Simulation summary

According to r2SCAN+rVV10, tetragonal Zr2SnO2 (I4/mmm) has a calculated band gap of 0.00 eV.
At the DFT (r2SCAN) level, hexagonal MgHfB4 (P6/mmm) shows a shear modulus of elasticity of 154 GPa and an E of 363 GPa.
At the hybrid DFT (HSE06) level, M-type holmium tantalate (remark: 4f levels left out) shows a calculated band gap of 5.72 eV.
At the DFT (r2SCAN) level, palmierite-type strontium orthovanadate shows a volume of 14.1 Å^3/atom. Experimentally, it has a volume of 14.10 Å³/atom (diffraction).
At the hybrid DFT (HSE06) level, rock-salt barium oxide (Fm-3m) shows a calculated smallest valence-to-conduction band separation at the same k-point of 3.27 eV and a calculated band-gap energy (incl. SOC) of 3.23 eV. Experimentally, BaO (Fm-3m) has a smallest direct gap of 3.98 eV (NaCl type, single crystal, 2 K, direct gap at X point) and a band gap of 4.0 eV (rocksalt).
At the G₀W₀@r2SCAN level, trigonal ordered Ba0.5Sr0.5Fe2O4 (P-31m) (start: r²SCAN) shows a r2SCAN+G0W0 band gap of 4.22 eV, a smallest direct QP gap between same-spin bands from single-shot GW on r2SCAN of 4.23 eV, a spin splitting of the conduction band edge (r2SCAN+G0W0) of 0.00 eV and a valence band edge spin splitting (G0W0 on r2SCAN) of 0.00 eV.
According to DFT (r2SCAN), a (0001) slab of trigonal HfTa3C2 (P-3m1) (remark: on (0001), next to Hf and Ta) has a DFT-r2SCAN energy of side-by-side H2 dissociation products of -2.87 eV.
According to DFT (r2SCAN), rhombohedral Sr2CuSi (R3m) has a volume of 31.7 Å^3/atom.
At the DFT (r2SCAN) level, rhombohedral Zr2FeNiSb2 (R3m) shows a net magnetization of 0.00 μ_B/atom.
According to r2SCAN+rVV10, monoclinic KIn2Sb2 (C2/m) has a shear modulus of elasticity of 11 GPa and an E of 30 GPa.
According to DFT (r2SCAN), Sr2ZnSn3 (P63/mmc) has a net magnetization of 0.00 μ_B/atom.
According to HSE06 with spin-orbit coupling where it matters, at 300 K, orthorhombic TlAgS (Pnma) has a valence-band DOS effective mass m_d* from HSE06 of 1.46 m_e.
According to DFT (r2SCAN), ScHf2N3 (P-3m1) has a mean linear thermal expansion coefficient at room temperature within the full quasi-harmonic approximation (r2SCAN) of 6.9 ppm/°C and a percentage of the positive CTE contribution offset by negative-Grüneisen modes at room temperature (r2SCAN) of 0.00 %.
According to DFT (r2SCAN), a (112) slab of tetragonal PrMg8Zn4 (I4/mmm) has a surface energy σ of 0.99 J m-2.
At the DFT (r2SCAN) level, a (10-12) slab of hexagonal thallium magnesium fluoride (P63/mmc) shows a surface energy σ of 0.58 J m-2.
At the DFT (r2SCAN) level, a (10-11) slab of rhombohedral AgSn2P (R-3m) shows a surface energy σ of 0.53 J m-2.
According to the study of doping limits (r2SCAN+rVV10, against HSE06's band edges), tetragonal ordered MgTe0.5Se0.5 (I-42d) has an upper limit of the Fermi level under n-type doping, measured down from the CBM of -0.39 eV, an E_pin(p-type) − E_VBM of 0.38 eV and a lower of the n-type and p-type doping limits of -0.39 eV.
According to r2SCAN+rVV10, orthorhombic Ti3SiO (Cmcm) has an elongation of the crystal's equilibrium form of 1.25, a Wulff shape flatness of 1.04, a dominant facet family's share of the equilibrium crystal shape (ECS) area of 48 %, an average surface energy of the equilibrium crystal shape of 2.15 J m-2, a formation energy of a 5 nm nanoparticle of -1.407 eV atom⁻¹ and a particle sphericity from the Wulff construction of 0.91.
According to r2SCAN+rVV10, rhombohedral FeZrF6 (R-3) has a net magnetization of 0.00 μ_B/atom.
According to DFT (r2SCAN), a (10-11) slab of rhombohedral CALYO (R3m) has a surface energy σ of 0.80 J m-2.
At the DFT (r2SCAN) level, LuIr2Si (I41/amd) shows a shear modulus of elasticity of 66 GPa and an E of 177 GPa.
According to HSEsol, BiBe26Se27 (F-43m) has a volume of 17.3 Å^3/atom.
At the the study of a defect (r2SCAN+rVV10, against HSE06's band edges) level, N_O in brownmillerite barium indate shows a defect formation energy (DFE) with E_F at the center of the band gap, under defect-favoring growth conditions of 2.51 eV.
According to the study of doping limits (r2SCAN, against HSE06's band edges), tetragonal Zr4O5N2 (I4cm) has an upper limit of the Fermi level under n-type doping, measured down from the CBM of 0.95 eV and an E_pin(p-type) − E_VBM of 2.33 eV.